First-principles data

When Zr2Co2Ag (Immm) (on the lattice of Zr2Co2Cu) is calculated with HSE06, the lowest optical phonon frequency at Γ (imaginary shown as negative) is 126.4 cm-1.

When Ca3Hf2ZrBi6 (C2/m) is calculated with PBEsol, the ΔH_f is -0.53 eV atom⁻¹.

We ran r2SCAN+rVV10 on Ti₂ZnIn (P4/mmm, tetragonal) and found that its V/N is 16.9 Å^3/atom.

When Ge₂BiInTe₅ (Cm, monoclinic) is calculated with r2SCAN, the V/N is 32.8 Å^3/atom.

We ran r2SCAN+D3(BJ) on WSeCl4 (P-1) (on the lattice of WSCl4) and found that its lowest optical phonon frequency at Γ (imaginary shown as negative) is 42.26 cm-1.

We ran r2SCAN on MgHfZrIn3 (I4/mmm) (remark: doubtful: the cell and its end members may not have kept one structure) and found that its enthalpy of mixing ΔH_mix from the P4/mmm end members MgHf₂In₃ and MgZr₂In₃ is 0.458 meV per atom.

We ran r2SCAN on Mn₃Fe (Pm-3m, cubic) (remark: doubtful) and found that its enthalpy of mixing ΔH_mix with respect to pure Fm-3m iron and Fm-3m manganese is -22.01 meV per atom.

We ran RS-DDH on InS (Pnnm) (+1% biaxial strain in the (100) plane, other dimensions held) and found that its calculated E_g^dir is 2.428 eV. Experiment gives unstrained InS (orthorhombic, Pnnm) a smallest direct gap of 2.58 eV (single crystal, 10 K, optical absorption).